Simulation summary

At the HSE06 level, Rb3CsAs4H4 [P1] shows a mass per unit volume of 3.439 g/cm³, an avg. NN distance r_NN of 2.024 Å, a cell length a of 6.704 Å, a length of lattice vector b of 7.407 Å, a lattice constant c of 7.426 Å and an average distance d_avg from Cs to the 3 nearest atoms of 3.056 Å.
According to HSE06, W5Ta [Cmmm] has a softest optical mode frequency at q = 0 (negative if unstable) of 156.7 cm⁻¹.
According to r²SCAN+rVV10+SOC, AlNb [P21/m] has a mean density of states in a window of roughly ±0.2 eV centred on E_F of 0.496 states/eV per atom and a Fermi velocity averaged over the Fermi surface of 4.485 10⁵ m/s.
At the LDA level, Mg3BN3 [P4/mmm] (at 15 GPa) (remark: without LO-TO splitting) shows a highest optical phonon frequency at Γ of 1843 cm⁻¹.
At the PBEsol level, Al2GaN3 [Immm] (-1.6% axial strain in the [010] direction) shows an E_strained − E_unstrained of 2.319 meV atom⁻¹ and an axial stress under uniaxial loading (tensile positive) of -5.370 GPa.
At the HSE06 level, L12 TaRh3 [Pm-3m] (+1.2% uniaxial strain along [001]) shows a V/N of 14.3 Å³ per atom. In the lab, unstrained TaRh3 (Pm-3m) shows a volume of 14.38 Å³/atom (diffraction).
According to PBEsol, HgBeGeSe4 [I-4] has a m_h* (harmonic average over directions) of 0.204 m₀, a shear modulus (VRH average) of 22.89 GPa, an aggregate Young's modulus Y (VRH) of 58.37 GPa, a second-order elastic constant C11 of 61.85 GPa and a second-order elastic constant C12 of 28.66 GPa.
At the PET-OMAD-S+D3(BJ) (machine-learned potential) level, Cl [Cmce] (at 4 GPa) (remark: without LO-TO splitting) shows a highest optical phonon frequency at Γ of 458 cm⁻¹. In experiments on Cl (Cmce) at ambient pressure, the highest zone-centre phonon is 540 cm⁻¹ (15 K, Raman spectroscopy).
At the PET-OMat-S+D3(BJ) (machine-learned potential) level, YTeI [P4/nmm] shows a bulk modulus B of 50 GPa.
At the MACE-MPA-0 (machine-learned potential) level, Cd7Sn [Fm-3m] (remark: without LO-TO splitting) shows a highest optical phonon frequency at Γ of 118 cm⁻¹.
At the LDA level, NaCl-type InP (remark: without LO-TO splitting) shows a highest optical phonon frequency at Γ of 178 cm⁻¹. Measurements on InP (zinc blende, F-43m) find a highest zone-centre phonon of 302 cm⁻¹ (confocal micro-Raman).
At the r²SCAN+D3(BJ) level, Pt5S3Se5Te2 [P3m1] shows a softest optical mode frequency at q = 0 (negative if unstable) of 13.98 cm⁻¹.